First-principles data

As measured, unstrained ScN (Fm-3m) has a band gap of 0.9 eV.
Q: What does LDA (VWN) give for hexagonal ScN [P6$_{3}$mc] (on the lattice of InN)?
A: The computed electronic band gap is 2.70 eV.

Experimentally, LiCrO2 (R-3m) has a volume of 8.76 Å³/atom (diffraction).
Task: estimate the rigid-ion Morse (force field) result for monoclinic LiCrO$_{2}$ [C2/m] (remark: doubtful: it relaxed to a cell whose proportions differ from the given one's by over 8%).
Answer: cell volume per atom 8.8 Å³/atom

Q: What does LDA give for B2 LuAu (-1% biaxial strain in the (111) plane)?
A: The N(E) within ~0.2 eV of E$_{F}$ is 0.486 states/eV per atom and the mean carrier speed at the Fermi energy is 7.095 10⁵ m/s.

Q: What does PBEsol give for rhombohedral SrAl$_{2}$TiO$_{6}$ [R32] (at 5 GPa)?
A: The hole eff. mass (directional harmonic avg.) is 1.458 m0.

Q: What does PBEsol give for In2GaAlO6 [Cm] (-1.2% biaxial strain in the (100) plane)?
A: The E$_{strained}$ − E$_{unstrained}$ is 2.266 meV/atom and the mean biaxial stress (tension positive) is -2.421 GPa.

Task: estimate the LDA result for Ga2NCl [P3m1] (remark: doubtful: it includes the strain energy of another functional's geometry).
Answer: heat of formation -0.55 eV/atom

Task: estimate the PBEsol result for rhombohedral TaNb$_{3}$Co$_{8}$ [R3m] (-3% biaxial strain in the (0001) plane).
Answer: cell volume per atom 11.8 Å³/atom

Task: estimate the PBE result for Sr2MgReO6 [Fm-3m] (at 10 GPa).
Answer: magnetic moment 0.09 Bohr magnetons per atom

Task: estimate the PBE result for hexagonal Ta$_{3}$FeB$_{8}$ [P6/mmm].
Answer: magnetic moment 0.00 Bohr magnetons per atom

Task: estimate the LDA result for rhombohedral AgCrSeTe [R3m] (+3% biaxial strain in the (0001) plane).
Answer: computed electronic band gap 0.00 eV

Task: estimate the rVV10 result for hexagonal FeBN$_{2}$ [P$\bar{6}$m2] (remark: without LO-TO splitting).
Answer: highest optical phonon frequency at Γ 1123 cm⁻¹

Task: estimate the PBE+D3(BJ) result for Sn3S2Se4 [P3m1].
Answer: heat of formation -0.41 eV/atom

Task: estimate the PET-MAD-S 1.6 (machine-learned potential) result for SbTe3 [R3m] (at 8 GPa) (remark: doubtful: it relaxed to a cell whose proportions differ from the given one's by over 8%).
Answer: cell volume per atom 27.4 Å³/atom

Task: estimate the r²SCAN result for rhombohedral MoNiGe$_{4}$ [R$\bar{3}$m].
Answer: density ρ 7.518 g/cc, ⟨d$_{NN}$⟩ 2.470 Å, cell parameter a 3.877 Å, lattice constant c 22.66 Å and ⟨d$_{NN}$⟩ (Mo site, 8-fold coordination) 2.654 Å

Task: estimate the PBE result for tetragonal Cu$_{2}$SrO$_{2}$ [I4$_{1}$/amd].
Answer: CBM effective mass 1.25 m0

Task: estimate the SevenNet-0 (machine-learned potential) result for HfZr2Ti2N5 [C2/m] (+2% biaxial strain in the (001) plane).
Answer: E$_{strained}$ − E$_{unstrained}$ 12.44 meV/atom and mean biaxial stress (tension positive) 8.660 GPa

Task: estimate the PBE result for rhombohedral HfZr$_{2}$Nb$_{2}$O$_{10}$ [R$\bar{3}$m] (+1% biaxial strain in the (0001) plane).
Answer: E$_{strained}$ − E$_{unstrained}$ 1.527 meV/atom and mean biaxial stress (tension positive) 2.291 GPa

Q: What does MACE-MPA-0 (machine-learned potential) give for monoclinic W$_{12}$Pt$_{2}$AgAl [P2/m]?
A: The heat of formation is 0.09 eV/atom.

Q: What does GLLB-SC give for a sheet of BiSbSe3?
A: The CBM effective mass is 0.15 m0.

Q: What does vdW-DF-C09 give for orthorhombic AlB$_{7}$P$_{8}$ [Imm2] (remark: doubtful: it includes the strain energy of another functional's geometry)?
A: The heat of formation is 0.23 eV/atom.

Q: What does HSE06 give for trigonal Al$_{2}$PAs [P3m1]?
A: The computed minimum direct band gap is 2.630 eV.

Q: What does PBEsol give for TlInS2-II [R-3m] (+6.75% shear strain between [0001] and [11-20])?
A: The lowest optical phonon frequency at Γ (imaginary shown as negative) is 23.59 cm⁻¹.

Task: estimate the WC result for tetragonal SnGe [I$\bar{4}$m2].
Answer: N(E) within ~0.2 eV of E$_{F}$ 0.429 states/eV per atom and mean carrier speed at the Fermi energy 12.54 10⁵ m/s

Task: estimate the LDA result for monoclinic NiPS$_{3}$ [C2/m] (+0.75% biaxial strain in the (001) plane).
Answer: magnetic moment 0.00 Bohr magnetons per atom